Relaxed structures from a DFT study of Ti on Hf's site in HfO2 (P42/nmc)

They can include metastable forms and reference structures, such as a clean host or a free molecule. Learned potentials proposed many of the starting structures, and made any amorphous part.

A periodic cell (Hf19O40Ti, charge -4), relaxed in DD-RSH-CAM with forces of up to 0.15 eV/Å left:
60
Lattice="3.5764 7.1528 -5.2019 3.5764 7.1528 5.2019 7.1528 -3.5764 -5.2019" pbc="T T T"
O 9.809 2.809 -8.096
O 7.918 4.402 -7.528
Hf 9.862 4.536 -6.69
Hf 6.24 4.495 -6.269
O 9.418 6.323 -5.819
O 6.334 2.538 -5.457
O 9.737 2.825 -5.441
O 6.364 6.405 -5.448
O 13.306 9.637 -5.415
O 11.456 7.966 -4.957
O 8.13 8.278 -5.026
O 8.229 0.88 -4.815
O 7.853 4.489 -4.817
O 4.757 4.429 -4.632
Hf 7.984 -1.064 -4.072
Hf 8.092 6.439 -4.085
Hf 4.452 2.397 -4.041
Hf 8.048 2.683 -3.87
Hf 11.613 9.837 -3.891
Hf 11.896 6.255 -3.797
Hf 4.551 6.201 -3.691
Hf 7.939 9.893 -3.707
O 6.19 -1.127 -3.167
O 9.883 6.474 -3.168
O 6.419 6.129 -2.855
O 9.836 9.668 -2.925
O 9.959 2.578 -2.795
O 6.133 2.778 -2.803
O 6.086 9.943 -2.841
O 2.922 2.903 -2.653
O 4.502 8.027 -2.461
O 7.989 8.054 -2.487
O 4.552 0.783 -2.444
O 7.909 1.039 -2.32
O 8.187 4.3 -2.316
O 11.731 8.083 -2.323
O 4.482 4.886 -1.963
O 8.029 11.197 -1.968
Hf 2.693 0.901 -1.539
Hf 9.784 7.978 -1.507
Hf 6.395 4.559 -1.387
Hf 6.117 11.53 -1.378
Ti 6.261 8.053 -1.272
Hf 6.217 1.1 -1.203
Hf 9.876 4.273 -1.192
Hf 2.682 4.457 -1.074
O 10.231 6.202 -0.609
O 2.554 2.544 -0.242
O 6.362 2.879 -0.222
O 6.172 6.153 -0.092
O 6.332 9.938 -0.085
O 8.277 7.816 0.097
O 4.208 8.281 0.124
O 0.78 0.673 0.212
O 8.197 4.551 0.243
O 4.171 4.515 0.573
Hf 4.488 6.545 1.172
Hf 7.764 6.269 1.394
O 6.024 6.039 2.546
O 4.395 8.159 2.782

A periodic cell (Hf19O40Ti, charge -4), relaxed in DD-RSH-CAM with forces of up to 0.12 eV/Å left:
60
Lattice="3.5764 7.1528 -5.2019 3.5764 7.1528 5.2019 7.1528 -3.5764 -5.2019" pbc="T T T"
O 9.823 2.82 -8.122
O 7.991 4.514 -7.512
Hf 9.943 4.586 -6.696
Hf 6.251 4.452 -6.33
O 9.317 6.248 -5.712
O 6.293 2.543 -5.475
O 9.727 2.848 -5.491
O 13.384 9.647 -5.464
O 6.295 6.343 -5.423
O 7.99 8.227 -5.005
O 11.519 7.989 -4.927
O 8.179 0.907 -4.848
O 7.757 4.48 -4.784
O 4.735 4.412 -4.658
Hf 8.014 -1.043 -4.069
Hf 4.505 2.444 -4.04
Hf 8.078 6.385 -4.009
Hf 8.07 2.707 -3.884
Hf 11.634 9.823 -3.921
Hf 4.562 6.2 -3.751
Hf 11.886 6.26 -3.809
Hf 8.015 9.899 -3.724
O 6.245 -0.925 -3.07
O 9.907 6.464 -3.137
O 9.97 2.732 -2.862
O 9.884 9.816 -2.867
O 6.121 9.993 -2.909
O 6.133 2.829 -2.842
O 6.38 6.176 -2.821
O 2.907 2.884 -2.73
O 4.533 8.038 -2.526
O 4.456 0.793 -2.437
O 8.042 8.101 -2.447
O 7.981 1.293 -2.319
O 8.181 4.429 -2.301
O 11.717 8.101 -2.332
O 4.476 4.871 -2.002
O 8.006 11.267 -2.005
Hf 6.374 4.495 -1.386
Hf 9.807 7.97 -1.449
Hf 2.724 0.892 -1.332
Hf 6.278 0.9 -1.277
Hf 9.913 4.268 -1.251
Hf 6.078 11.46 -1.345
Ti 6.271 7.993 -1.248
Hf 2.678 4.509 -1.13
O 10.197 6.192 -0.572
O 2.516 2.619 -0.293
O 6.325 2.802 -0.225
O 6.216 6.101 -0.089
O 6.341 9.865 -0.094
O 8.274 7.82 0.145
O 4.261 8.237 0.129
O 0.843 0.718 0.174
O 8.25 4.503 0.28
O 4.173 4.518 0.535
Hf 4.498 6.492 1.17
Hf 7.813 6.222 1.404
O 6.057 6.083 2.503
O 4.509 8.177 2.786
